Hf1 O2 (C2/m, #12)
functional: GGA-PBEsol
average volume per atom: 14 Å3/atom
experiment: Hf1 O2 (P21/c): volume 11.53 Å³/atom (diffraction)

ordered Sn₀.₅Si₀.₅TeF (Pmn2₁, #31)
functional: GLLB-SC
electron band mass: 0.45 m_e